| Crystal | Symmetry | Case | experiment | Method | Result |
|---|---|---|---|---|---|
| triclinic BaAg2GeSSe3 | P1 | -2% [100] uniaxial strain | - | HSE06 hybrid DFT | computed minimum direct energy gap 1.421 eV; strain energy per atom 1.414 meV/atom; uniaxial stress (tension positive) -0.846 GPa |
| Al2CO | R-3m | +1.5% biaxial strain in the (10-10) plane | - | GGA-PBEsol | computed minimum direct energy gap 0.388 eV |
| K2NiF4-type Ca2SiO4 | I4/mmm | +2.4% [110] uniaxial strain | - | B3PW91 | computed minimum direct energy gap 7.210 eV |
| Pb2ZnSSe2 | P3m1 | - | - | M06-SX | computed minimum direct energy gap 1.827 eV |
| trigonal GaAl2P3 | P3m1 | (0001) in-plane biaxial strain of -1.2% | - | DD-RSH-CAM | computed minimum direct energy gap 3.286 eV |
| rhombohedral AlTe | R-3m | (0001) in-plane biaxial strain of -1.5% | - | GW (G₀W₀@PBEsol) | computed minimum direct energy gap 2.836 eV |
| CuPt-ordered Ga2PAs | R3m | (0001) in-plane biaxial strain of +1% | GaP0.5As0.5 (alloy, F-43m): smallest direct gap = 2.04 eV (polycrystal, 1e+17 carriers per cm³, 300 K, electroreflectance) | HSE06 hybrid DFT | computed minimum direct energy gap 1.756 eV |
| Ba2LuPO6 | Fm-3m | - | - | DD-r2SCANH | computed minimum direct energy gap 7.238 eV |
| monoclinic Na2LaScSeS3 | Pm | (010)-plane biaxial strain: +2%, cell clamped out of plane | - | r2SCAN50 | computed minimum direct energy gap 5.386 eV; strain energy per atom 6.307 meV/atom; ⟨σ_∥⟩ (tension positive) 2.066 GPa |
| ZrO2 | P42/nmc | -2% uniaxial strain along [001] | ZrO2 (tetragonal, P42/nmc): smallest direct gap = 5.87 eV (film, nanostructure, 5 nm layers in Al2O3 nanolaminate, Al2O3 absorption subtracted, optical transmission and reflection) | DFT-LDA | computed minimum direct energy gap 3.782 eV |
| moganite (SiO2) | C2/c | (010)-plane biaxial strain: +1.5%, cell clamped out of plane | unstrained SiO2 (P42/mnm): optical gap = 8.75 eV (single crystal, 290 K, optical absorption threshold) | HSE06 hybrid DFT | computed minimum direct energy gap 7.851 eV |
| orthorhombic In2Ga2AlAs5 | Imm2 | - | - | HSE06 hybrid DFT | computed minimum direct energy gap 1.023 eV |
| tetragonal Cu2Se | P43212 | - | Cu2Se (fluorite, Fm-3m): band gap = 1.2 eV (300 K, direct, uncertain) | DFT-LDA | computed minimum direct energy gap 0.723 eV |
| RaTiO3 | Pm-3m | on the lattice of RaHfO3 | - | DD-r2SCANH | computed minimum direct energy gap 3.007 eV |
| trigonal In3Ga3P5As | P3m1 | - | - | HSE06 hybrid DFT | computed minimum direct energy gap 1.094 eV |
| monoclinic Hg2CdSeTe2 | Cm | keeping the Hg2ZnSeTe2 lattice | - | TASK | computed minimum direct energy gap 0.548 eV |
| monoclinic Ba2Ag5LaSe5S | Cm | (010) in-plane biaxial strain of -0.5% | - | HSE06 hybrid DFT | computed minimum direct energy gap 2.179 eV |
| tetragonal KLiSe | P4/nmm | under 3 GPa | - | WC | computed minimum direct energy gap 2.948 eV |
| t-Se | - | (10-10) in-plane biaxial strain of -3% | unstrained Se (P3221): smallest direct gap = 1.95 eV (at an unstated temperature) | HSE06+D3(BJ) | computed minimum direct energy gap 2.207 eV |
| RbK3Na2As2 | P3m1 | -3% uniaxial strain along [11-20] | - | HSE06 hybrid DFT | computed minimum direct energy gap 0.653 eV; strain energy per atom 2.917 meV/atom; uniaxial stress (tension positive) -0.943 GPa |
| wurtzite InP | P63mc | -4.5% biaxial strain in the (10-10) plane | InP (P63mc): band gap = 1.42 eV (nanostructure, 300 K, photoluminescence) | HSE06 hybrid DFT | computed minimum direct energy gap 1.327 eV |
| ilmenite-type MgGeO3 | R-3 | - | MgGeO3 (Pbca): optical gap = 5.68 eV (polycrystal, 295 K, diffuse reflectance) | HISS | computed minimum direct energy gap 7.331 eV |
| orthorhombic Lu2SSe2 | Immm | - | - | DFT-LDA | computed minimum direct energy gap 1.130 eV |
| HfW2O8 | P-3m1 | +1.6% biaxial strain in the (0001) plane | - | mBEEF | computed minimum direct energy gap 4.171 eV |
| orthorhombic Rb3Ag2I5 | Immm | - | - | MGGAC | computed minimum direct energy gap 3.706 eV |
| CdZnSe2 | R3m | - | CdZnSe2 (alloy, F-43m): band gap = 2.1 eV (experimental value quoted from Adachi's 2009 compilation) | HSE06 hybrid DFT | computed minimum direct energy gap 1.695 eV |
| scheelite-type LaAsO4 | - | - | - | r2SCAN+D3(BJ)-ATM | computed minimum direct energy gap 4.984 eV |
| GaBNP | P3m1 | - | - | r2SCAN meta-GGA | computed minimum direct energy gap 0.752 eV |
| monoclinic BaCF | C2/m | - | - | DD-RSH-CAM | computed minimum direct energy gap 6.765 eV |
| GeSi5 | P3m1 | -2.25% biaxial strain in the (0001) plane, other dimensions held | - | Hartree-Fock | computed minimum direct energy gap 8.005 eV |
| monoclinic YAgSe2 | C2/m | - | - | TM | computed minimum direct energy gap 1.831 eV |
| trigonal AlSiTe3 | P-31m | - | - | r2SCAN+SOC | computed minimum direct energy gap 1.398 eV |